1. ordered PbZr$_{0.5}$Ti$_{0.5}$O$_3$ (space group P4mm, No. 99), -1% uniaxial deformation along [110]: GGA-PBEsol volume 13 Å³/atom
2. Y$_2$InN$_3$ (space group C2/m, No. 12): GGA-PBE volume 14 Å³/atom
3. Bi2RuFeO6 (space group C2/m): PET-OMat-S (machine-learned potential) volume 13 Å³/atom
4. TiSiC$_2$ (space group P3m1, No. 156), ordered P3m1 structure with 25% unlike-atom pairs: SevenNet-l3i5 (machine-learned potential) volume 12 Å³/atom
5. ReMn$_5$Pt$_2$ (space group Amm2, No. 38), -2.4% uniaxial deformation along [001]: MACE-MPA-0 (machine-learned potential) volume 14 Å³/atom
6. C54 titanium disilicide (space group Fddd, No. 70), 12 GPa: GGA-PBEsol volume 13 Å³/atom; vs experiment: TiSi2 (Fddd) at ambient pressure: volume = 14.14 Å³/atom (diffraction)
7. TiMo3CN3 (space group P3m1): GGA-PBE volume 10 Å³/atom
8. ordered Sn$_{0.2}$Si$_{0.8}$C (space group P3m1, No. 156), ε$_{biax}$ = +0.75% in the (0001) plane: MACE-MPA-0 (machine-learned potential) volume 12 Å³/atom
9. CdAg6Cl8 (space group Fm-3m): GFN1-xTB (tight binding) volume 22 Å³/atom
10. Hg₇SeSTe₅ (space group Cm): Stillinger-Weber (force field) volume 31 Å³/atom
11. VRuSi (space group F$\bar{4}$3m, No. 216): r²SCAN volume 15 Å³/atom
12. ordered Ga$_{0.8}$Al$_{0.2}$As (space group I$\bar{4}$m2, No. 119): GGA-PBE volume 24 Å³/atom
13. ordered Mg$_{0.2}$Cd$_{0.4}$Zn$_{0.4}$O (space group C2/m, No. 12), -0.75% uniaxial deformation along [100]: MACE-MPA-0 (machine-learned potential) volume 11 Å³/atom
14. ordered In$_{0.2}$Ga$_{0.8}$P (space group I$\bar{4}$, No. 82): MACE-MPA-0 (machine-learned potential) volume 22 Å³/atom
15. SnGe$_2$O$_6$ (space group C222, No. 21): GGA-PBEsol volume 18 Å³/atom
16. Mg$_5$ZnO$_6$ (space group Cmmm, No. 65), 8 GPa: rigid-ion Morse (force field) volume 9 Å³/atom
17. La2Co3 (space group Cmce), +2% biaxial strain in the (001) plane: GGA-PBE volume 19 Å³/atom; vs experiment: unstrained La2Co3 (Cmce): volume = 19.59 Å³/atom (diffraction)
18. HfZrTiGeO8 (space group I-4), +1.5% uniaxial strain along [001]: PET-MAD-S 1.6 (machine-learned potential) volume 11 Å³/atom
19. antifluorite Rb2Te (space group Fm-3m): PBE+D2 volume 50 Å³/atom
20. NaCl-type thallium monoiodide: MACE-MPA-0 (machine-learned potential) volume 46 Å³/atom; vs experiment: TlI (Pm-3m): volume = 36.99 Å³/atom (diffraction)
21. ordered W$_{0.5}$Mo$_{0.5}$ (space group Cmmm, No. 65): r²SCAN volume 16 Å³/atom
22. Ti3Ta3Al2C4 (space group P-3m1): PET-MAD-S 1.6 (machine-learned potential) volume 13 Å³/atom
23. MnCoPd$_2$ (space group Pmmm, No. 47): GGA-PBE volume 14 Å³/atom
24. Cd$_7$Sn (space group P4/mmm, No. 123): DFT-LDA volume 21 Å³/atom